DFT results

Within HSE06@PBE, LiC (Immm, orthorhombic) ((010) in-plane biaxial strain of +3%) is found to have a computed Eg of 4.7 eV.

ScGaO₃ (R-3, rhombohedral) was studied in PBE+D2, where its computed Eg equals 4.2 eV.

Within rev-vdW-DF2, WMoSi₄ (C2/m, monoclinic) (uniaxial strain ∥ [100]: +2%) is found to have a computed Eg of 0.0 eV.

CdZnGeO4 (Imma) (+1% biaxial strain in the (010) plane) was studied in r²SCAN0, where its computed Eg equals 3.6 eV.

Within GFN1-xTB (tight binding), WSSe (P-6m2, hexagonal) ((0001) in-plane biaxial strain of +3%) is found to have a computed Eg of 0.8 eV. Experiment gives WSSe (P3m1) an optical gap of 1.84 eV (film, 1 layer, photoluminescence band centre).

Within r²SCAN0, Sb₂Te₃ (Pnma, orthorhombic) (remark: doubtful: the k-points may have missed a band edge, or a crossing of bands) is found to have a computed Eg of 1.4 eV. Experiment gives Sb2Te3 (phase not stated) a band gap of 0.3 eV (thermal gap, slowly crystallized samples; zero gap also reported).

In₃Cu₅O₄ (Cm, monoclinic) was studied in SCAN, where its computed Eg equals 0.0 eV.

AsSb3Se3Te3 (Cm) was studied in DFT-HSE06 (remark: doubtful: the step to a band edge, which was taken from another method's bands, may not hold here), where its computed Eg equals 0.3 eV.

Within DFT-PBEsol, CrTiHfN₃ (P3m1, trigonal) (uniaxial strain ∥ [0001]: +1.2%) is found to have a computed Eg of 0.0 eV.

NiCu₂Hg (P4/mmm, tetragonal) was studied in DFT (LDA), where its computed Eg equals 0.0 eV.

Within HSE06@PBE, MgSn₅O₆ (Pm, monoclinic) is found to have a computed Eg of 1.5 eV.

4H-SiC (uniaxial strain ∥ [0001]: -3%) was studied in DFT-HSE06, where its computed Eg equals 3.0 eV. When unstrained SiC (4H, P63mc) is measured, the band gap is 3.23 eV (indirect).

Within HSE06@PBE, InGa₂P₃ (Cmc2₁, orthorhombic) is found to have a computed Eg of 1.8 eV.

willemite-II Si₃N₄ (I-43d, cubic) ((111) in-plane biaxial strain of -3%) was studied in GFN1-xTB (tight binding), where its computed Eg equals 4.5 eV. In the lab, unstrained Si3N4 (amorphous) shows a band gap of 5.0 eV (298 K).

GeSiO₄ (C2, monoclinic) (+1.5% strain along the [100] axis, no transverse cell relaxation) was studied in DFT-PBEsol, where its computed Eg equals 4.2 eV.

Within GLLB-SC, Mo₄S₄SeTe₃ (Cm, monoclinic) is found to have a computed Eg of 0.3 eV.

NbVS₅ (Pmn2₁, orthorhombic) was studied in PBE0, where its computed Eg equals 2.3 eV.

GaAlBi₂ (P-4m2, tetragonal) (uniaxial strain ∥ [001]: +2%) was studied in RPBE, where its computed Eg equals 0.0 eV.

Within DFT-PBEsol, B₄NP₂As (Amm2, orthorhombic) (P = 4 GPa) is found to have a computed Eg of 0.0 eV.

NaBiS₂ (I4₁/amd, tetragonal) was studied in LAK, where its computed Eg equals 1.3 eV. Experiment gives NaBiS2 (alloy, Fm-3m) a band gap of 1.4 eV (nanostructure, optical absorption).

A sheet of Cd2AsBr was studied in DFT-HSE06, where its computed Eg equals 0.6 eV.

GeSi₅N₈ (Pm, monoclinic) ((001) in-plane biaxial strain of -0.75%) was studied in HSE06@PBE, where its computed Eg equals 5.5 eV.

Within GW (G₀W₀@PBE), rock-salt CaSe is found to have a computed Eg of 3.7 eV. Experiment gives it a band gap of 3.85 eV (NaCl type, single crystal, 2 K, indirect, X conduction band to Γ valence band).

Pd2Pt3Ni3 (Pmmm) was studied in DFT-PBE, where its computed Eg equals 0.0 eV.